DFT results

- Sr7CaCu16Si8Se32 (P1, no. 1): r2SCANh volume 23.4 Å³/atom
- double perovskite Ba2CoWO6: r2SCAN+U volume 13.4 Å³/atom; vs experiment: volume = 13.33 Å³/atom (diffraction)
- ScGeO (P4/nmm, no. 129): DFT-r2SCAN volume 15.6 Å³/atom
- Fe2IrB2 (P4/mbm, no. 127): DFT-r2SCAN volume 9.8 Å³/atom
- Cu2ZnSiSe3S (Cm, no. 8): HSE06+D3 volume 19.7 Å³/atom
- CdZn3S4 (I-42m, no. 121): DFT-r2SCAN volume 20.9 Å³/atom
- Ba2NiUO6 (Fm-3m, no. 225): r2SCAN+U volume 14.6 Å³/atom
- BeThN (Cmcm, no. 63): DFT-r2SCAN volume 15.1 Å³/atom
- La2PtO4 (Cmce, no. 64): DFT-r2SCAN volume 15.3 Å³/atom
- tetragonal CaTiO3 (I4/mcm, no. 140): DFT-r2SCAN volume 11.2 Å³/atom; vs experiment: volume = 11.76 Å³/atom (298 K, diffraction)
- K5Se3 (I4/m, no. 87): r2SCAN+rVV10 volume 30.6 Å³/atom
- Ba4SrHf5O15 (R-3m, no. 166): DFT-r2SCAN volume 14.5 Å³/atom
- ZrNiAl (P-62m, no. 189): DFT-r2SCAN volume 15.8 Å³/atom
- YZr2Sn (P4/mmm, no. 123): DFT-r2SCAN volume 24.1 Å³/atom
- LaSe2 (P21/c): r2SCAN+rVV10 volume 26.0 Å³/atom
- BaYCuSe3 (Cmcm, no. 63): DFT-HSE06 volume 26.0 Å³/atom